{"compound": "AuCaGeZn2", "space_group": "I4mm", "system": "neutral antisite Ge on the Au sublattice, calculated in a cell of 25 atoms", "method": "optB86b-vdW", "density of states within about 0.4 eV of the Fermi level [states/eV per atom]": 0.313}
{"compound": "NSnZr3(100) slab", "space_group": "Cmcm", "system": "3.4 Å thick", "method": "DFT (LDA)", "density of states within about 0.2 eV of the Fermi level [states/eV per atom]": 0.934}
{"compound": "KLiO(001) slab", "space_group": "Cmce", "system": "12.8 Å thick", "method": "DFT (r2SCAN)", "ionization energy [eV]": 4.29}
{"compound": "O6Sb2Zn3", "space_group": "P2_1/c", "method": "SevenNet-0+D3(BJ) (machine-learned potential)", "bulk modulus [GPa]": 26}
{"compound": "CoNi5Si6", "space_group": "Pmm2", "system": "neutral antisite Si on the Ni sublattice (site 2 of 5), supercell size: 48 atoms, reference: pure elements", "method": "r2SCAN+rVV10", "remark": "doubtful: it includes the strain energy of another functional's geometry", "formation energy [eV]": 3.32}
{"compound": "AgAu4Ge3La2", "space_group": "P-4m2", "method": "DFT (r2SCAN)", "lattice constant a [Å]": 4.446, "lattice constant c [Å]": 10.79}
{"compound": "AsBaCu(001) slab", "space_group": "P2_13", "system": "6.6 Å thick", "method": "HSEsol", "electron affinity [eV]": 1.89}
{"compound": "Cu2SnS3", "space_group": "Imm2", "system": "(010) surface, 11.4 Å film", "method": "DFT (r2SCAN)", "ionization energy [eV]": 4.84, "experimental value": "Cu2SnS3 (Cc): ionisation energy 5.18 eV (powder, photoemission yield spectroscopy)"}
{"compound": "HfSe8TiZr2", "space_group": "P3m1", "system": "P atom occupying a Se lattice site (site 7 of 8), on 1 of 32 sublattice sites", "method": "r2SCAN+D3(BJ)", "lattice constant a [Å]": 3.719, "lattice constant c [Å]": 24.25, "mean distance from the doped site to its 3 nearest neighbours [Å]": 2.537, "change in volume per atom [%]": -1.398}
{"compound": "AlB2-type ScB2", "space_group": "P6/mmm", "system": "Ru substituting for Sc, 1 in 8", "method": "hybrid DFT (HSE06)", "density of states within about 0.4 eV of the Fermi level [states/eV per atom]": 0.154}
{"compound": "AgBiIn(100) slab", "space_group": "Immm", "system": "6.2 Å thick", "method": "DFT (r2SCAN)", "remark": "doubtful", "density of states within about 0.2 eV of the Fermi level [states/eV per atom]": 0.331}
{"compound": "NaAg11Sb4O16", "space_group": "P2", "method": "DFT (PBEsol)", "formation energy [eV per atom]": -0.72}
{"compound": "In5GaP6", "space_group": "C2", "method": "DFT (PBEsol)", "electron effective mass [electron masses]": 0.06}
{"compound": "Al4CoTi(010) slab", "space_group": "Amm2", "system": "5.9 Å thick", "method": "hybrid DFT (HSE06)", "density of states within about 0.2 eV of the Fermi level [states/eV per atom]": 0.465}
{"compound": "Al3LaSi", "space_group": "I4mm", "system": "Ga atom occupying an Al lattice site (5-fold site), on 1 of 15 sublattice sites", "method": "vdW-DF3-opt2", "density of states within about 0.4 eV of the Fermi level [states/eV per atom]": 0.443}
{"compound": "Ba3NiO9Sb2", "space_group": "P-3m1", "system": "neutral Sb vacancy, supercell size: 30 atoms, reference: pure elements", "method": "DFT (r2SCAN)", "remark": "doubtful: the run may have ended in a false, metastable or unconverged electronic or spin state", "formation energy [eV]": 9.03}
{"compound": "AlIn3N8Sc4", "space_group": "Pm", "system": "neutral antisite Al on the In sublattice (site 2 of 3), supercell size: 32 atoms, reference: pure elements", "method": "MACE-MPA-0 (machine-learned potential)", "formation energy [eV]": -2.34}
{"compound": "PtSbSe", "space_group": "Pmn21", "method": "DFT (r2SCAN)", "volume [Å³ per atom]": 22.6}
{"compound": "Zr4PtAg", "space_group": "P4/mmm", "system": "(110) surface, 9.4 Å film", "method": "hybrid DFT (HSE06)", "remark": "doubtful: it includes the strain energy of another functional's geometry", "surface energy [J/m²]": 1.82}
{"compound": "CGe4Si3", "space_group": "Cm", "method": "DFT (LDA)", "density of states within about 0.4 eV of the Fermi level [states/eV per atom]": 0.083}
{"compound": "CHf2Sb", "space_group": "R-3m", "system": "Si atom occupying a Sb lattice site, on 1 of 7 sublattice sites", "method": "r2SCAN+SOC", "density of states within about 0.4 eV of the Fermi level [states/eV per atom]": 0.497}
{"compound": "YBr3", "space_group": "R-3", "method": "r2SCAN+D3(BJ)", "hole mass (harmonic mean over directions) [m_e]": 1.155}
{"compound": "Ba3Dy2O5Cl2", "space_group": "Fmmm", "method": "DFT (PBEsol)", "lattice constant a [Å]": 6.189, "lattice constant b [Å]": 6.190, "lattice constant c [Å]": 24.73}
{"compound": "BaLa2Pt", "space_group": "R-3m", "method": "optB88-vdW", "remark": "doubtful: it includes the strain energy of another functional's geometry", "formation energy [eV per atom]": -0.53}